Task: estimate the GFN1-xTB (tight binding) result for ordered AlAs0.5P0.5 (Pmmn, No. 59) (2/2 superlattice).
Answer: average volume per atom 17 Å^3/atom

Task: estimate the MACE-MPA-0 (machine-learned potential) result for TaCuS2 (P63mc, No. 186).
Answer: average volume per atom 17 Å^3/atom

Task: estimate the MACE-MPA-0 (machine-learned potential) result for TaAgS2 (P63mc, No. 186).
Answer: average volume per atom 19 Å^3/atom

Task: estimate the PET-OMat-S (machine-learned potential) result for Hf3Zr3AlSn (R3, No. 146) (1/1 superlattice).
Answer: average volume per atom 22 Å^3/atom

Task: estimate the r²SCAN result for H2CaCdO2Cl2 (P3m1, No. 156) (1/1 superlattice).
Answer: average volume per atom 15 Å^3/atom

Q: What does PET-OMat-S (machine-learned potential) give for CoNiPd (P3m1, No. 156)?
A: The average volume per atom is 13 Å^3/atom.

Q: What does rev-vdW-DF2 give for Sn2Ge2SSe3 (Pm) (4 + 4 superlattice)?
A: The average volume per atom is 25 Å^3/atom.

Task: estimate the GGA-PBE result for HfZr (P-3m1) (2 + 2 superlattice).
Answer: average volume per atom 23 Å^3/atom

Task: estimate the GGA-PBE result for PdPtGe2 (P21/c) (2 + 2 superlattice).
Answer: average volume per atom 17 Å^3/atom

Task: estimate the GGA-PBEsol result for Ag2InGaSe4 (P2221) (2 + 2 superlattice).
Answer: average volume per atom 26 Å^3/atom

Q: What does PET-MAD-S 1.6+D3(BJ) (machine-learned potential) give for Al2AsPS4Se4 (P-4, No. 81) (2/2 superlattice)?
A: The average volume per atom is 26 Å^3/atom.

Q: What does PBE+D3(BJ) give for MoSTe (P63mc, No. 186)?
A: The average volume per atom is 20 Å^3/atom.

Q: What does SevenNet-0 (machine-learned potential) give for Nb2AsP (Imm2)?
A: The average volume per atom is 17 Å^3/atom.

Q: What does r²SCAN+D3(BJ) give for ordered MoS0.5SeTe0.5 (Pm, No. 6)?
A: The average volume per atom is 21 Å^3/atom.

Q: What does MACE-MPA-0 (machine-learned potential) give for ordered YTa0.5Nb0.5O4 (P-1, No. 2) (2/2 superlattice)?
A: The average volume per atom is 13 Å^3/atom.

Q: What does MACE-MPA-0 (machine-learned potential) give for Co2GeSi (P21/m)?
A: The average volume per atom is 12 Å^3/atom.

Task: estimate the PBE+D3(BJ) result for PtSeTe (P3m1, No. 156).
Answer: average volume per atom 22 Å^3/atom

Task: estimate the rVV10 result for TiGaAl2Sb2As2 (P-4m2, No. 115) (2/2 superlattice).
Answer: average volume per atom 27 Å^3/atom

Task: estimate the optB88-vdW result for TiPtSi2 (Pmn21).
Answer: average volume per atom 16 Å^3/atom

Q: What does GGA-PBE give for Y2Ag2MgSn (P3m1, No. 156) (1/1 superlattice)?
A: The average volume per atom is 24 Å^3/atom.

Task: estimate the GGA-PBE result for Be2YNbGe2 (P-3m1, No. 164).
Answer: average volume per atom 16 Å^3/atom

Task: estimate the PET-OMat-S (machine-learned potential) result for Au2Ni2Pd2InGe (P3m1, No. 156) (2/2 superlattice).
Answer: average volume per atom 16 Å^3/atom

Q: What does PET-OMat-S (machine-learned potential) give for ordered Ga0.75Al0.25P0.5Sb0.25As0.25 (Pm, No. 6) (2/2 superlattice)?
A: The average volume per atom is 24 Å^3/atom.

Q: What does SevenNet-0 (machine-learned potential) give for AuPbO2 (P63/mmc, No. 194)?
A: The average volume per atom is 19 Å^3/atom.

Q: What does GGA-PBEsol give for tetragonal WSi2 (I4/mmm)?
A: The average volume per atom is 13 Å^3/atom.
When it is measured, the volume is 13.48 Å³/atom (diffraction).

Q: What does GGA-PBE give for YAuGe (P63mc, No. 186)?
A: The average volume per atom is 21 Å^3/atom.
In experiments on it, the volume is 20.52 Å³/atom (diffraction).

Task: estimate the GGA-PBEsol result for LiScSeS (P3m1, No. 156) (4/4 superlattice).
Answer: average volume per atom 22 Å^3/atom

Q: What does GGA-PBEsol give for Ta2Ti2Si3Ge (Pmmm) (1 + 1 superlattice)?
A: The average volume per atom is 15 Å^3/atom.

Task: estimate the GGA-PBE result for HfZrTi2Ge4 (Pmm2) (1 + 1 superlattice).
Answer: average volume per atom 18 Å^3/atom

Q: What does PET-OMat-S (machine-learned potential) give for Ni2In-type FeNiGe?
A: The average volume per atom is 12 Å^3/atom.

Q: What does r²SCAN give for ordered PbCdSeTe0.5S0.5 (Pc, No. 7) (2/2 superlattice)?
A: The average volume per atom is 27 Å^3/atom.

Task: estimate the PET-OMat-S (machine-learned potential) result for bcc Fe.
Answer: average volume per atom 11 Å^3/atom
Experiment gives Fe (Im-3m) a volume of 11.84 Å³/atom (diffraction).